GFN1-xTB (tight binding) gives β-Si3N4 (space group P6_3/m) (-1.6% biaxial strain in the (0001) plane) a volume of 11.1 Å³ per atom. As measured, unstrained Si3N4 (P63/m) has a volume of 10.40 Å³/atom (295 K, diffraction).
PBE gives orthorhombic ZrHf4C2N3 (space group Imm2) (+1% biaxial strain in the (001) plane) a volume of 12.4 Å³ per atom.
SevenNet-0 (machine-learned potential) predicts that orthorhombic Sn2In2Ag2Au3 (space group Imm2) has a volume of 24.0 Å³ per atom.
PBE+D4 gives NaCuGaS3 (space group Imm2) a volume of 18.1 Å³ per atom.
MACE-MPA-0 (machine-learned potential) gives monoclinic Zn3BeTe4 (space group Cc) a volume of 28.0 Å³ per atom.
PBE predicts that cubic CoSbS (space group P2_13) (-1.5% uniaxial strain along [001]) has a volume of 16.5 Å³ per atom. When unstrained CoSbS (Pmn21) is measured, the volume is 17.15 Å³/atom (diffraction).
LDA gives hexagonal ReMo2TiTe8 (space group P-6m2) a volume of 24.0 Å³ per atom.
r2SCAN gives SnGe3O8 (space group P2) (-1% uniaxial strain along [001]) a volume of 9.8 Å³ per atom.
MACE-MPA-0 (machine-learned potential) predicts that tetragonal ordered NaAgSe0.5Te0.25S0.25 (space group I4mm) has a volume of 22.8 Å³ per atom.
vdW-DF predicts that η-Sn4Au (space group Ccce) has a volume of 28.9 Å³ per atom. In the lab, Sn4Au (Aea2) shows a volume of 24.84 Å³/atom (diffraction).
PBEsol predicts that trigonal Al3PAs2 (space group P3m1) has a volume of 22.3 Å³ per atom.
PBEsol predicts that PtNi3GeSi3 (space group Pm) (+4.5% biaxial strain in the (010) plane) has a volume of 13.2 Å³ per atom.
PBEsol predicts that cubic MnO2 (space group Pa-3) (spins ferromagnetic) has a volume of 8.5 Å³ per atom. Measurements on MnO2 (P42/mnm) find a volume of 9.21 Å³/atom (diffraction).
LDA gives trigonal ordered Cd0.5Hg0.5S (space group P3m1) (-1% uniaxial strain along [11-20]) a volume of 24.3 Å³ per atom.
rev-vdW-DF2 gives hexagonal SnW3Se6Te2 (space group P-6m2) a volume of 23.0 Å³ per atom.
PBEsol gives cubic NbAgO3 a volume of 12.3 Å³ per atom. Experiment gives NbAgO3 (Pbcm) a volume of 12.15 Å³/atom (292 K, diffraction).
r2SCAN gives tetragonal Sn3ZnSr2O9 (space group P4/mmm) (at 4.5 GPa) a volume of 12.8 Å³ per atom.
PET-OMat-S (machine-learned potential) predicts that cubic GaCuAuLi (space group F-43m) has a volume of 14.5 Å³ per atom.
PET-MAD-S 1.6 (machine-learned potential) predicts that InAlAsSb (space group Pmm2) (-1% biaxial strain in the (001) plane) has a volume of 28.4 Å³ per atom.
PET-OMat-S+D3(BJ) (machine-learned potential) predicts that In3BN4 (space group Cmc21) has a volume of 12.4 Å³ per atom.
PBEsol predicts that orthorhombic NbFeO4 (space group Cmmm) (-1% biaxial strain in the (001) plane) (remark: not the ground state) has a volume of 10.9 Å³ per atom. Experiment gives unstrained NbFeO4 (P2/c) a volume of 10.82 Å³/atom (diffraction).
rev-vdW-DF2 gives orthorhombic Al3B5N8 (space group Amm2) (at 6 GPa) a volume of 9.6 Å³ per atom.
PET-OMAD-S (machine-learned potential) predicts that Sn4C3Ge (space group Amm2) has a volume of 18.7 Å³ per atom.
GFN1-xTB (tight binding) gives WZ InP a volume of 26.7 Å³ per atom. As measured, InP (F-43m) has a volume of 25.27 Å³/atom (diffraction).